Compound  Space group  Functional  a-axis CTE at room temperature [10⁻⁶/K]  Coefficient of linear thermal expansion (CLTE) parallel to b at room temperature [10⁻⁶/K]  Linear thermal expansion coefficient along the c axis at room temperature [10⁻⁶/K]  lab value
monoclinic FOY  P21/c  r²SCAN  2.7  8.2  7.2  -
hexagonal B2Ir3Y  P6/mmm  r²SCAN  3.2  3.2  19.9  -
orthorhombic Ir2Si  Pnma  r²SCAN  10.4  5.5  5.1  linear thermal expansion coefficient = 9.37 10⁻⁶/K (powder, 298 to 1373 K, high-temperature X-ray diffraction)
polar orthorhombic O2Zr  -  r²SCAN  9.4  6.3  7.0  O2Zr (monoclinic, P21/c): linear thermal expansion coefficient = 7.72 10⁻⁶/K (298 to 1323 K); O2Zr (tetragonal, P42/nmc): linear thermal expansion coefficient = 11.4 10⁻⁶/K (along c, yttria-stabilised)
Mn3C  Pnma  r²SCAN  13.4  9.5  12.3  linear thermal expansion coefficient = 7 10⁻⁶/K
orthorhombic Al6Mn  -  r²SCAN  13.6  19.8  14.8  -
monoclinic LuO4W  P2/c  r2SCAN+U  2.7  12.7  4.8  -
orthorhombic Au3In3Sr  Pmmn  r²SCAN  22.0  21.0  11.9  -
tetragonal Cu2Ge2Y  I4/mmm  r²SCAN  18.2  18.2  6.4  -
cotunnite HfO2  Pnma  r²SCAN  10.7  13.2  1.2  HfO2 (phase not stated): linear thermal expansion coefficient = 6.5 10⁻⁶/K
tetragonal In2MgO4  P4122  r²SCAN  6.3  6.3  6.2  -
hexagonal MoSe4W  P-6m2  r2SCAN+rVV10  6.7  6.7  9.6  -